Formula  Symmetry  System  Theory  Remark  Result  experiment
orthorhombic Na3SbAs2Cl2  Fmm2  P = 6 GPa  PBEsol  -  d_max from Na to its first coordination shell 3.244 Å; (V − V0)/V0 -14.46 %  -
tetragonal Y3Si6N11  P4bm  ε_[001] = +2%, uniaxial  PBE  -  mean transverse strain ε_trans -0.261 %  -
CsTlCl3  Fm-3m  -  PBEsol  -  volume per atom 33.4 A^3/atom  -
orthorhombic Al5P4As  Imm2  ε_[100] = -3%, uniaxial  PBEsol  -  volume per atom 20.6 A^3/atom  -
orthorhombic MoVTi2N2  Imm2  -  TPSS  -  calculated energy gap 0.00 eV  -
h-BN  P63/mmc  +2% uniaxial strain along [0001]  GW (G0W0 from PBE)  -  calculated energy gap 5.25 eV  unstrained BN (hexagonal, P63/mmc): band gap 6.0 eV
tetragonal cobalt orthosilicate  I-42m  -  LDA  -  net magnetization 0.86 Bohr magnetons per atom  -
MgAl2TiO6  P4/mmm  -  r2SCAN  -  calculated energy gap 0.63 eV  -
tetragonal copper  I4/mmm  P = 9 GPa  PBEsol  -  crystal density 9.775 g cm⁻³; average nearest-neighbour interatomic distance 2.413 Å; closest interatomic contact involving copper 2.413 Å  Cu (fcc, Fm-3m) at ambient pressure: density 8.9 g/cm³
orthorhombic manganese(III) phosphate  Cmcm  (001)-plane biaxial strain: -1%  PBE  -  unit-cell parameter a 5.235 Å; b 7.726 Å; c lattice constant 6.566 Å; crystal density 3.749 g cm⁻³; average nearest-neighbour interatomic distance 1.602 Å; shortest P–X distance (X in the first shell) 1.537 Å  unstrained MnPO4 (purpurite, Pnma): density 3.4 g/cm³
tetragonal NbHfC2  P4/mmm  -  PBE  without LO-TO splitting  ω_max(Γ) 619 cm^-1  -
Ir2Ni2GeSi  P3m1  -  PET-OMat-S (machine-learned potential)  -  C44 26.03 GPa  -
tetragonal ZnPbO2  P4mm  uniaxial strain ∥ [110]: +2.4%, transverse dimensions constant  rev-vdW-DF2  -  average nearest-neighbour interatomic distance 2.136 Å; shortest O–X distance (X in the first shell) 2.053 Å; d_max from O to its first coordination shell 2.053 Å  -
cryolite-type sodium hexafluoroscandate  -  (001)-plane biaxial strain: +2%  PBEsol  -  calculated energy gap 6.75 eV  -
monoclinic NbTaAsP  Cm  -  r2SCAN  -  shortest P–X distance (X in the first shell) 2.521 Å; d_max from P to its first coordination shell 2.567 Å  -
trigonal AlYN2  P3m1  -  SevenNet-0 (machine-learned potential)  -  volume per atom 14.8 A^3/atom  -
CoC2N2S2  -  2D sheet, ΔL/L0 = +6% along the in-plane direction orthogonal to a shortest lattice vector, other dimensions clamped  MACE-MPA-0 (machine-learned potential)  without LO-TO splitting  ω_max(Γ) 2040 cm^-1  -
rhombohedral Ta2AgLiO6  R3  (0001)-plane biaxial strain: -1%  PBEsol  -  conduction-band effective mass 0.88 m₀  -
gamma′-Fe4C  -  -  LDA  doubtful: it includes the strain energy of another functional's geometry  formation energy 0.12 eV/atom  -
cubic zinc oxide  F-43m  -  PET-MAD-S 1.6+D3(BJ) (machine-learned potential)  -  bulk modulus B0 150 GPa  ZnO (P63mc): bulk modulus 144.7 GPa (optical interferometry)
trigonal AlBN2  P3m1  -  MACE-MPA-0 (machine-learned potential)  -  C44 100.1 GPa  -
tetragonal MnNb2B2  P4/mbm  ferromagnetic order  PBEsol  -  density of states within about 0.2 eV of the Fermi energy 0.537 states/eV per atom; spin polarization near the Fermi level 29.66 %; maximum site-projected spin moment 0.455 μB  -
delafossite CuYO2  R-3m  ε_[0001] = -0.5%, uniaxial  PBEsol  -  minimum optical phonon frequency ω_min at the Γ point (imaginary modes negative) 122.7 cm^-1; mean electronic dielectric constant ε∞ 5.032; mean long-wavelength refractive index 2.243; refractive index difference ne − no -0.140  -
trigonal V2BiK3O8  P-3m1  -  PBE+U  -  maximum site-projected spin moment 0.000 μB  -
ZrS2  -  sheet, +1.5% uniaxial strain along a shortest lattice vector, other dimensions held  PET-MAD-S 1.6 (machine-learned potential)  -  minimum optical phonon frequency ω_min at the Γ point (imaginary modes negative) 159.4 cm^-1  -
rhombohedral GaIn4P3Sb2  R3m  (11-20)-plane biaxial strain: -3%  WC  -  volume per atom 27.4 A^3/atom  -
orthorhombic WHf3O8  C222  -  LAK  -  volume per atom 13.8 A^3/atom  -
wurtzite InP  P63mc  -  LDA  -  volume per atom 24.6 A^3/atom  InP (F-43m): volume 25.27 Å³/atom (diffraction)
tetragonal Bi2GaIn  P4/mmm  (001)-plane biaxial strain: +3%  MS2  -  density of states within about 0.2 eV of the Fermi energy 0.541 states/eV per atom; mean magnitude of the group velocity on the Fermi surface 9.223 10⁵ m/s  -
monoclinic NbTaN2  C2  -  LDA  doubtful: it includes the strain energy of another functional's geometry  formation energy -1.56 eV/atom  -
tetragonal Mn2Ni3Pd3N2  P4mm  ε_[001] = +0.8%, uniaxial  PBE  -  density of states within about 0.2 eV of the Fermi energy 0.659 states/eV per atom; spin polarization near the Fermi level -44.14 %; maximum site-projected spin moment 4.181 μB; strain-induced change in total energy 0.400 meV per atom; axial stress under uniaxial loading (tensile positive) 1.425 GPa  -
antiperovskite GaFe3C  -  -  PET-OMat-S (machine-learned potential)  -  volume per atom 10.5 A^3/atom  -